compound	symmetry	theory	volume per atom [Å^3/atom]	experimental value
monoclinic AgRhF4	C2/c, No. 15	r2SCAN meta-GGA	14.4	-
rhombohedral Ba2SrUO6	R-3, No. 148	r2SCAN meta-GGA	17.4	-
monoclinic C2H9Cl2N5	P2_1/c, No. 14	r2SCAN+rVV10	9.6	volume = 9.96 Å³/atom (298 K, diffraction)
tetragonal C16H40CuN14	I4/m, No. 87	r2SCAN+rVV10	8.7	-
monoclinic Sc4In5Ga2	P2/m, No. 10	r2SCAN meta-GGA	21.4	-
MgInBr3	Pnma	r2SCAN+rVV10	28.1	volume = 28.69 Å³/atom (diffraction)
triclinic K2CuCr2O8·2H2O	P-1, No. 2	r2SCAN meta-GGA	12.1	-
CuZn5	Pmma	r2SCAN meta-GGA	13.4	-
rhombohedral La2Mg16Sn	R3m, No. 160	r2SCAN meta-GGA	24.6	-
monoclinic ZrTeSe4	P2/m, No. 10	r2SCAN+rVV10	26.9	-
monoclinic Ni3Sb5Te	P2/m, No. 10	r2SCAN meta-GGA	21.4	-
monoclinic La6CoIn2	C2/m, No. 12	r2SCAN meta-GGA	31.8	-
orthorhombic SrAgZn2Al	Imm2, No. 44	r2SCAN meta-GGA	21.1	-
monoclinic Tl3Sn2TaS6	C2/m, No. 12	r2SCAN+rVV10	24.5	-
rhombohedral Mg2Rh3P	R-3m, No. 166	r2SCAN meta-GGA	14.9	-
orthorhombic germanium disulfide	-	r2SCAN+rVV10	25.3	volume = 24.82 Å³/atom (diffraction)
hexagonal Ti3NiIr2Al3	P-62m, No. 189	r2SCAN meta-GGA	14.7	-
tetragonal Ta5Nb4Pd	P4/mmm, No. 123	r2SCAN meta-GGA	17.7	-
tetragonal RaSr2CoO5	I4/mcm, No. 140	r2SCAN+U	15.8	-
rhombohedral Ba2CuAu6Si	R-3m, No. 166	r2SCAN meta-GGA	23.4	-
cubic IrGaGe	F-43m, No. 216	r2SCAN meta-GGA	17.1	-
tetragonal FrHF2	I4/mcm, No. 140	r2SCAN meta-GGA	19.6	-
hexagonal ScCo2C	P6_222, No. 180	r2SCAN meta-GGA	11.3	-
orthorhombic C8H14I2N2	Cmce, No. 64	r2SCAN+rVV10	11.3	-